Calculated properties

[DFT (r2SCAN)] V4Ga3 intermetallic (I4/mmm, no. 139): theoretical density = 6.77 g/cm3, decomposition energy (negative if stable) = 75 meV per atom, cohesive energy = 4.11 eV per atom, total DOS at the Fermi energy = 0.76 per eV per atom
[rev-vdW-DF2] matlockite-type bismuth oxide iodide: computed direct gap E_g^dir = 1.76 eV [experimental value: smallest direct gap = 1.94 eV (298 K, optical absorption)]
[DFT (r2SCAN)] SnNb5Se8 (C2/m): shear modulus = 33 GPa, Young modulus = 87 GPa
[r2SCAN+rVV10] Tb2MgNi2 intermetallic (P4/mbm, no. 127), (2 1 0) surface, treated as non-magnetic: work function φ = 3.14 eV
[r2SCAN+U, with HSE06's ε∞] chromium tantalate (I4_1md, no. 109): highest phonon frequency at Γ with the non-analytical term correction = 858 cm⁻¹, static birefringence Δn(0) = 1.02
[r2SCAN+U with independent particles and r2SCAN+U's gap, at long wavelengths] copper zinc tungsten oxide CuZnW2O8 (P-1, no. 2): IPA birefringence Δn(0) in the static limit = 0.235, independent-particle refractive index in the long-wavelength limit = 2.44
[r2SCAN+rVV10] strontium lanthanum telluride Sr4LaTe5 (I4/m, no. 87): average volume per atom = 36.0 Å³ per atom
[DFT (r2SCAN)] nickel gold germanide NiAuGe2 (P-3m1, no. 164), (01-11) surface, treated as non-magnetic: work function φ = 4.75 eV
[r2SCANh] BaY2Se4O12 (P-1, no. 2): average volume per atom = 17.5 Å³ per atom
[DFT (r2SCAN)] CdCr4Se8 (F-43m): theoretical density = 5.42 g/cm3, decomposition energy (negative if stable) = 43 meV per atom, cohesive energy = 3.44 eV per atom, total DOS at the Fermi energy = 0.19 per eV per atom
[AMSET without the carriers' screening of phonons (r2SCAN's bands fitted to HSE06's, with spin-orbit coupling)] lithium tin sulfide Li2SnS3 (Cc, no. 9): Fröhlich scattering fraction for holes in the impurity-free crystal at 600 K = 92 %, p-type power factor anisotropy at 600 K (AMSET, best-axis peak over worst-axis value at the same doping) = 4.2, doping-optimised p-type AMSET power factor along the most favourable axis at 600 K = 4.1 μW/(cm K²), p-type conductivity at p = 10¹⁹ cm⁻³ and 600 K (AMSET) = 4 S/cm, AMSET-calculated mobility at 600 K for a hole concentration of 10¹⁹ cm⁻³ = 2 cm² V⁻¹ s⁻¹
[DFT (r2SCAN)] Sr3Ga3TaSi2O14 (P321): average volume per atom = 13.2 Å³ per atom [experimental value: volume = 13.15 Å³/atom (diffraction)]
[r2SCAN+rVV10] zinc manganese telluride ZnMnTe2 (P-4m2, no. 115): average volume per atom = 29.4 Å³ per atom
[DFT (r2SCAN)] CrAl3 intermetallic (I4/mmm, no. 139), (1 1 2) surface: γ_surf = 1.34 J/m²
[learned potential, on a structure that it relaxed and DFT didn't] Li4Ba3Bi4 intermetallic (Immm, no. 71), (1 2 1) surface: MLIP adsorption energy of O (MLIP-relaxed structure, no DFT relaxation) = -0.57 eV
[DFT (r2SCAN)] calcium gold zinc phosphide Ca2AuZn2P3 (P6_3/mmc, no. 194): theoretical density = 5.22 g/cm3, decomposition energy (negative if stable) = 23 meV per atom, cohesive energy = 3.47 eV per atom, total DOS at the Fermi energy = 0.06 per eV per atom
[Boltzmann equation in PET-MAD, on a structure that the potential relaxed and DFT didn't] CuGaS2 (I-42d), temperature: 300: MLIP-BTE fraction of phonon thermal conductivity arising from intermode tunneling at room temperature = 2.13 %, relative weight of the four-phonon channel in the scattering of phonons that carry heat, from MLIP-based Boltzmann transport at room temperature = 16.7 %, MLIP-BTE mean free path Λ_50 at 50% thermal conductivity accumulation at room temperature = 152.9 nm, lattice thermal conductivity along the a axis at room temperature from the Boltzmann transport equation with a machine learning interatomic potential = 7.58 W/m-K, BTE-calculated LTC along the b axis at room temperature using a machine-learning force field (MLFF) = 7.58 W/m-K, c-axis lattice thermal conductivity at room temperature from the Boltzmann transport equation with a machine-learned potential = 7.68 W/m-K [experimental value: thermal conductivity = 9.3 W/(m K) (295 K)]
[hybrid DFT (HSE06)] gadolinium zinc aluminum sulfide Gd3ZnAlS7 (P6_3, no. 173), temperature: 300: HSE06-BTE ratio of four-phonon to total scattering for heat-conducting modes at room temperature = 28.4 %, phonon MFP at 50% of cumulative κ_L at room temperature from the HSE06 Boltzmann transport equation = 14.4 nm
[r2SCAN+U] copper nickel oxide Cu2NiO2 (C2/c, no. 15): r2SCAN+U BTE phonon MFP at 50% thermal conductivity accumulation at room temperature = 15.1 nm, four-phonon scattering fraction for heat-carrying modes at room temperature from the Boltzmann transport equation with r2SCAN+U = 16.5 %
[r2SCAN+rVV10] Ag2CdGeTe3Se (Cm), (110) surface (remark: perhaps lowered by a distortion): γ_surf = 0.42 J/m²
[DFT (r2SCAN)] titanium tantalum carbide Ti3Ta2C4 (P-3m1, no. 164): ΔH_f = -0.91 eV per atom
[a thermal average over PBEsol's bands (fitted to HSE06's)] cadmium beryllium sulfide Cd3BeS4 (I-42m, no. 121): electron conductivity effective mass = 0.22 mₑ
[DFT (r2SCAN)] Ti3MoRh intermetallic (Cmcm, no. 63): average volume per atom = 15.5 Å³ per atom
[DFT (r2SCAN)] Zr3AlC (P4/mbm): theoretical density = 5.65 g/cm3, decomposition energy (negative if stable) = 60 meV per atom, cohesive energy = 6.28 eV per atom, total DOS at the Fermi energy = 0.38 per eV per atom
[hybrid DFT (HSE06)] strontium iron oxide Sr2Fe3O8 (P-1, no. 2): computed band gap = 2.34 eV
[r2SCAN+U] fayalite (ferrous orthosilicate) (remark: without scattering by spins): average lattice thermal conductivity of the isotopically pure crystal at room temperature (BTE, r2SCAN+U) = 4.10 W/m-K
[hybrid DFT (HSE06)] CaTiO3 (R-3): average volume per atom = 12.1 Å³ per atom [experimental value: CaTiO3 (Pnma): volume = 11.18 Å³/atom (298 K, diffraction)]
[r2SCAN+U] olivine-type ScLiGeO4 (0 1 0) (remark: may be polar): γ_surf = 1.41 J/m²
[DFT (r2SCAN)] NbCrSi (P-62m), (10-11) surface: γ_surf = 2.45 J/m²
[r2SCAN, Reuss's bound at 300 K] yttrium zirconium oxide Y3ZrO (Pm-3m, no. 221): bulk modulus (Reuss bound) at room temperature calculated with r²SCAN = 66.6 GPa
[r2SCAN+rVV10] titanium tin oxide TiSn4O10 (P-42_1m, no. 113): theoretical density = 6.47 g/cm3, decomposition energy (negative if stable) = 18 meV per atom, cohesive energy = 5.37 eV per atom
[DFT (r2SCAN)] yttrium nitride Y6N5 (C2/m, no. 12), (0 2 1) surface: γ_surf = 1.51 J/m²